According to r2SCAN, GdNi3Al9 [R32] has an atomic volume of 16.0 Å3/atom. When it is measured, the volume is 16.26 Å³/atom (diffraction). At the r2SCAN+rVV10 level, ordered K0.8Na0.2Cl [R-3m, rhombohedral] shows an atomic volume of 28.4 Å3/atom. According to r2SCAN, La2Rh7 [R-3m, rhombohedral] has an atomic volume of 17.8 Å3/atom. Experimentally, La2Rh7 (P63/mmc) has a volume of 17.63 Å³/atom (diffraction). At the r2SCAN level, spinel Ag2MoO4 shows an atomic volume of 14.4 Å3/atom. In experiments on it, the volume is 14.45 Å³/atom (298 K, diffraction). According to r2SCAN, Sr3P2 [I-42d, tetragonal] (non-spin-polarized) has an atomic volume of 30.5 Å3/atom. At the r2SCAN level, Li4P2O7 [P-1, triclinic] shows an atomic volume of 10.9 Å3/atom. In the lab, Li4P2O7 (P21/c) shows a volume of 10.96 Å³/atom (diffraction). At the r2SCAN level, Na3Ca4(PO4)3(TeO3) [P63] shows an atomic volume of 13.2 Å3/atom. At the r2SCAN level, ordered ScIn0.5Al0.5 [P4/mmm, tetragonal] shows an atomic volume of 20.8 Å3/atom. According to r2SCAN, chalcopyrite MgSnP2 has an atomic volume of 25.0 Å3/atom. According to r2SCAN+U, LiV3O3F7 [P1, triclinic] has an atomic volume of 11.9 Å3/atom. At the r2SCAN level, Sr5Ga2 [C2/c, monoclinic] shows an atomic volume of 40.6 Å3/atom. According to r2SCAN, HfVW [Cmcm, orthorhombic] has an atomic volume of 17.1 Å3/atom. At the r2SCAN level, Gd3YO6 [R-3, rhombohedral] shows an atomic volume of 15.6 Å3/atom. At the r2SCAN level, RhSn [Pnma] shows an atomic volume of 18.8 Å3/atom. Measurements on RhSn (P213) find a volume of 16.92 Å³/atom (diffraction). At the r2SCAN level, Mo2MnB2 [P4/mbm, tetragonal] shows an atomic volume of 10.7 Å3/atom. According to r2SCAN, AgAlGeTe4 [I-4] has an atomic volume of 31.8 Å3/atom. According to r2SCAN, B2 ScAl [Pm-3m, cubic] has an atomic volume of 19.1 Å3/atom. According to r2SCAN, Fe6CoGe [R-3m, rhombohedral] has an atomic volume of 11.8 Å3/atom. According to r2SCANh, ScInS2 [P63/mmc] has an atomic volume of 22.5 Å3/atom. At the r2SCAN+rVV10 level, Rb2SiAs2 [Ibam, orthorhombic] shows an atomic volume of 31.7 Å3/atom. At the r2SCAN+rVV10 level, Li3TbTe3 [R-3, rhombohedral] shows an atomic volume of 27.4 Å3/atom. At the r2SCAN+rVV10 level, KTm2Ag3Se5 [Cmcm, orthorhombic] shows an atomic volume of 24.6 Å3/atom. According to MS2, RbZnBi [P6_3/mmc, hexagonal] has an atomic volume of 35.4 Å3/atom. According to r2SCAN, TiIrSb [P4/nmm, tetragonal] has an atomic volume of 17.8 Å3/atom.